Within DFT-PBE, the (111) surface of NiSi2 (space group Fm-3m) (6.3 Å film) is found to have a density of states within about 0.2 eV of the Fermi level of 0.465 states/eV per atom.
orthorhombic Nb3N5 (space group Cmcm, No. 63) was studied in DFT (LDA) (remark: doubtful: it includes the strain energy of another functional's geometry), where its formation energy equals -1.43 eV per atom.
Within PBE+D3(BJ)+SOC, an atomically thin sheet of trigonal copper(I) iodide (space group P3m1, No. 156) (2-layer stack) is found to have an electron effective mass of 0.34 electron masses.
Li substituting for Mg (LiMg) (10-fold site) in monoclinic Mg3AsSb (space group Pm, No. 6) (substitution level 1/18) was studied in PBEsol+D3, where its calculated widest gap near the Fermi level equals 0.317 eV and its calculated gap between filled and empty levels equals 0.000 eV.
The (110) surface of tetragonal Al2MnCu (space group P4/mmm, No. 123) (6.0 Å slab) was studied in DFT-PBE, where its calculated band gap equals 0.00 eV.
Within WC, tetragonal Cd2TeSe (space group P-4m2, No. 115) (remark: doubtful: it includes the strain energy of another functional's geometry) is found to have an energy of mixing from CdTe and CdSe in the F-43m structure of 13.85 meV/atom.
Within PET-OMat-S+D3(BJ) (machine-learned potential), cubic perovskite KMnF3 (space group Pm-3m) is found to have a bulk modulus of 65 GPa. In the lab, it shows a bulk modulus of 63.22 GPa (perovskite, single crystal, 298 K, isothermal, ultrasonic pulse).
Within SevenNet-0 (machine-learned potential), rhombohedral Ag3PdZn4 (space group R-3m, No. 166) is found to have a shear modulus (Hill average) of 14.50 GPa, a Young's modulus (Hill average) of 41.34 GPa, an elastic constant C11 of 102.9 GPa, an elastic constant C12 of 82.29 GPa, an elastic constant C13 of 80.12 GPa and an elastic constant C33 of 157.1 GPa.
The (0001) surface of low quartz (silica) (9.2 Å slab) was studied in HSE06@PBE, where its calculated smallest direct gap equals 5.456 eV. In the lab, bulk SiO2 (P42/mnm) shows an optical gap of 8.75 eV (single crystal, 290 K, optical absorption threshold).
Within DFT-PBE, the (11-20) surface of SrAuBi (space group P63/mmc) (9.8 Å film) is found to have a mean distance to the nearest neighbour of 2.949 Å, a distance between the film's outermost nuclei of 8.054 Å and a shortest distance between two atoms of 2.762 Å.
The (101) surface of tetragonal ditantalum silicide (space group I4/mcm, No. 140) (5.8 Å slab) was studied in PET-OMAD-S (machine-learned potential), where its surface energy equals 2.74 J/m².
Within DFT-PBEsol, the (010) surface of monoclinic BaSrRh4Ge4 (space group C2/m, No. 12) (4.2 Å slab) is found to have a work function of 3.81 eV.
The (11-20) surface of trigonal GaAlPSb (space group P3m1, No. 156) (4.1 Å slab) was studied in HSE06+D3(BJ), where its ionization energy equals 5.89 eV.
Within hybrid DFT (HSE06), the (11-20) surface of rhombohedral YAlN2 (space group R-3m, No. 166) (8.0 Å slab) is found to have a calculated smallest direct gap of 1.897 eV.
wurtzite MgTe (space group P63mc) was studied in HSE06@PBE, where its calculated band gap equals 3.13 eV. Experimentally, MgTe (P63mc) has a band gap of 3.49 eV (β, wurtzite, direct).
Within MACE-MPA-0 (machine-learned potential), the (001) surface of monoclinic W2Mo5 (space group C2/m, No. 12) (5.2 Å slab) is found to have a surface energy of 3.32 J/m².
Within hybrid DFT (HSE06), an atomically thin sheet of epsilon-gallium telluride (1 layer thick) is found to have an electron affinity of 3.51 eV.
Within PET-MAD-S 1.6 (machine-learned potential), orthorhombic ZrTiGe2Si2 (space group F222, No. 22) (remark: without LO-TO splitting) is found to have a highest zone-center phonon of 372 cm⁻¹.
A film, in (110) orientation, of CeHfN2 (~7 Å thick ({100} of the parent cubic lattice)) was studied in DFT (LDA) (remark: doubtful), where its density of states within about 0.2 eV of the Fermi level equals 0.747 states/eV per atom.
Within HSE06@PBE, a neutral S-on-Se antisite defect (SSe) (site 2 of 3) in triclinic Sn2SSe3 (space group P-1, No. 2) (24-atom supercell) is found to have a calculated widest gap near the Fermi level of 1.199 eV and a calculated gap between filled and empty levels of 1.199 eV.
Within DFT-PBEsol, a neutral H interstitial in LiCoPO4 (space group I-4) (35-atom cell) is found to have a net spin moment of the cell of 14 μB and a largest spin moment on one atom of 2.490 μB.
Within AM05, the neutral H interstitial (H_{i}) in hexagonal Tl3ClBr2 (space group P-6m2, No. 187) (biaxially strained by -2.4% in the (0001) plane (ordered-cell indices), supercell of 24 atoms) (remark: doubtful: the moment doesn't fit the electron count, so bands are partly filled on this k-mesh) is found to have a net spin moment of the cell of 0.890 μB and a largest spin moment on one atom of 0.145 μB.
monoclinic AlInGa2Cu2O8 (space group Pm, No. 6) was studied in DFT (r2SCAN), where its density of states within about 0.4 eV of the Fermi level equals 0.200 states/eV per atom, its spin polarisation near the Fermi level equals -89.55 % and its largest spin moment on one atom equals 0.658 μB.
Within DFT (LDA), a sheet of BiSbS3 (space group Cm) (2 layers) is found to have a hole mass (harmonic mean over directions) of 3.972 m_e.
The (100) surface of monoclinic PdNi (space group C2/m, No. 12) (8.7 Å slab) was studied in DFT-PBE, where its mean distance to the nearest neighbour equals 2.535 Å, its distance between the film's outermost nuclei equals 6.662 Å and its shortest distance between two atoms equals 2.461 Å.
Pt3In5Al (space group P3m1) was studied in DFT-PBEsol, where its lattice constant a equals 4.415 Å and its lattice constant c equals 11.13 Å.
Within DFT (LDA), orthorhombic LiMnVO4 (space group Cmcm, No. 63) (remark: not the ground state) is found to have a magnetic moment of 0.71 μB per atom.
Within r2SCAN+rVV10, the (001) surface of orthorhombic palladium monosilicide (space group Pmmn, No. 59) (15.0 Å slab) is found to have a work function of 4.19 eV.
A neutral S vacancy (site 1 of 4) in TaNb3S8 (space group P2/m) (24-atom cell) was studied in PBE+D3(BJ), where its mean outward shift of the defect site's first shell of neighbours equals 0.275 Å and its largest shift of a host atom equals 0.308 Å.
Within DFT-PBEsol, Tl3AsSe2S (space group Cm) is found to have a density of 7.752 g/cm³, a mean distance to the nearest neighbour of 2.649 Å, a lattice constant a of 7.242 Å, a lattice constant b of 9.602 Å, a lattice constant c of 6.077 Å and a β of the conventional cell of 117.1 °.
NiZnAs2Te2 (space group Pmn21) was studied in DFT-PBEsol, where its density of states within about 0.4 eV of the Fermi level equals 0.262 states/eV per atom, its shear modulus (Hill average) equals 17.97 GPa, its Young's modulus (Hill average) equals 48.51 GPa, its Poisson's ratio (Hill average) equals 0.350, its longitudinal speed of sound in a polycrystal equals 3.602 km/s and its transverse speed of sound in a polycrystal equals 1.732 km/s.
Within PET-OMat-S (machine-learned potential), monoclinic PdNi2 (space group C2/c, No. 15) is found to have a volume of 12.4 Å³ per atom.